First-principles data

| Crystal | Space group | Functional | Remark | Result | experiment |
|---|---|---|---|---|---|
| vacancy-ordered double perovskite Rb2PtCl6 | - | r2SCAN | - | volume 27.5 Å³/atom | volume 26.82 Å³/atom (diffraction) |
| tetragonal PbTiO3 | P4mm | PBEsol | without LO-TO splitting | highest zone-center phonon frequency 679 cm-1 | highest zone-centre phonon 626.8 cm⁻¹ (tetragonal perovskite, ceramic, 300 K, unpolarised Raman) |